With GGA-PBEsol, we obtain for Co4Pt5Ni4 (space group I4/m) (remark: without LO-TO splitting) a highest Γ-point phonon frequency of 267 cm^-1. As measured, ZrGeO4 (I41/a) has a highest zone-centre phonon of 802 cm⁻¹ (powder, Raman spectroscopy). With SevenNet-l3i5+D3(BJ) (machine-learned potential), we obtain for ZrGeO4 (space group I4_1/amd, #141) (remark: without LO-TO splitting) a highest Γ-point phonon frequency of 862 cm^-1. Calculations on PtTeSe4 (space group P-1) with r2SCAN+D3(BJ) (remark: without LO-TO splitting) yield a highest Γ-point phonon frequency of 225 cm^-1. With GGA-PBEsol, we obtain for NbW4Mo (space group P3m1, #156) (remark: without LO-TO splitting) a highest Γ-point phonon frequency of 260 cm^-1. Calculations on Zr2Mo3Ge4 (space group P2_1/c, #14) with PET-OMat-S (machine-learned potential) (remark: without LO-TO splitting) yield a highest Γ-point phonon frequency of 281 cm^-1. Calculations on Zr4AlAs (space group P4/mcc, #124) with GGA-PBEsol (remark: without LO-TO splitting) yield a highest Γ-point phonon frequency of 357 cm^-1. Calculations on Pb2CdSe2Te (space group Immm, #71) with MACE-MPA-0 (machine-learned potential) (remark: without LO-TO splitting) yield a highest Γ-point phonon frequency of 111 cm^-1. With PET-OMat-S (machine-learned potential), we obtain for Hf5C4N (space group I4/m, #87) (remark: without LO-TO splitting) a highest Γ-point phonon frequency of 627 cm^-1.